crystal & space group & functional & remark & result & lab value \\
\hline
H$_{26}$Si$_{14}$C$_5$O$_{25}$ & P1 & r2SCAN+rVV10 & - & ΔH$_f$ -1.70 eV per atom & - \\
Ba$_2$CuTaO$_6$ & Fm$\bar{3}$m & r²SCAN & - & maximum atomic magnetic moment μ$_{max}$ 0.98 μB; volume magnetization μ$_{0M}$ 0.00 T; lowest energy among non-FM spin configurations, referenced to FM -112 meV per magnetic atom & - \\
ReB & Pmma & GGA-PBE & - & mean atomic volume 10.8 Å^3/atom & - \\
TlAuCl$_2$ & Cmme & r²SCAN & - & magnetic moment per atom 0.00 μB per atom & - \\
MnBr2 & R-3m & r2SCAN+rVV10 & - & magnetic moment per atom 0.00 μB per atom & - \\
CoInCrS$_4$ & Imma & r²SCAN & - & ΔH$_f$ -0.77 eV per atom & - \\
CeRuTl & P4/nmm & r²SCAN & - & magnetic moment per atom 0.00 μB per atom & - \\
Zr$_2$RuIrSn$_2$ & P$\bar{4}$m2 & r²SCAN & - & magnetic moment per atom 0.22 μB per atom & - \\
MgCr$_2$VS$_6$ & R$\bar{3}$ & r2SCAN+rVV10 & - & magnetic moment per atom 0.70 μB per atom & - \\
ZnAs$_2$O$_4$ & P4$_2$/mbc & r²SCAN & - & ΔH$_f$ -1.38 eV per atom & - \\
SrFe$_2$Se$_4$ & I4/m & r2SCAN+rVV10 & - & maximum atomic magnetic moment μ$_{max}$ 3.27 μB; volume magnetization μ$_{0M}$ 0.00 T; lowest energy among non-FM spin configurations, referenced to FM -483 meV per magnetic atom & - \\
CsPbLuF$_6$ & C2/m & GGA-PBE & - & mean atomic volume 16.6 Å^3/atom & - \\
β-BiAsO$_4$ & - & GGA-PBE & - & ΔH$_f$ -1.28 eV per atom & BiAsO4 (phase not stated): formation enthalpy -795.21 kJ/mol, or -1.3736 eV/atom (298.15 K) \\
As$_2$Se$_2$S & P1 & HSE06+D3 & - & calculated lowest direct bandgap 1.17 eV; crystal density 4.68 g/cm3 & - \\
LiPdBe & P4mm & r²SCAN & - & crystal density 5.20 g/cm3; E$_{coh}$ per atom 3.49 eV per atom; electronic DOS g(E$_F$) 0.30 per eV per atom & - \\
TaReTe4 & Pc & r2SCAN+rVV10 & - & mean atomic volume 26.3 Å^3/atom & - \\
(C$_6$H$_8$O$_4$)(Br$_2$) & P$\bar{1}$ & r2SCAN+D4 & - & crystal density 2.10 g/cm3 & - \\
Li$_2$AgBiO$_4$ & P2/c & r²SCAN & - & mean atomic volume 11.7 Å^3/atom & - \\
La6OsI10 & #2 & r2SCAN+rVV10 & - & mean atomic volume 41.8 Å^3/atom & volume 41.38 Å³/atom (293 K, diffraction) \\
Lu$_3$AgAu$_2$Al$_3$ & P$\bar{6}$2m & r²SCAN & - & crystal density 10.27 g/cm3; decomposition energy (negative if stable) 5 meV/atom; E$_{coh}$ per atom 4.42 eV per atom; electronic DOS g(E$_F$) 0.51 per eV per atom & - \\
ZrVF$_6$ & Fm$\bar{3}$m & GGA-PBE & - & compression modulus 77 GPa & - \\
Cs$_2$TlBiSb$_2$ & Cm & r2SCAN+rVV10 & - & calculated bandgap 0.53 eV & - \\
millerite (NiS) & R3m & r²SCAN & - & magnetic moment per atom 0.00 μB per atom & - \\
SrLaNiO$_4$ & I4mm & r2SCAN+rVV10 & the magnetic order is undecided & magnetic moment per atom 0.00 μB per atom & - \\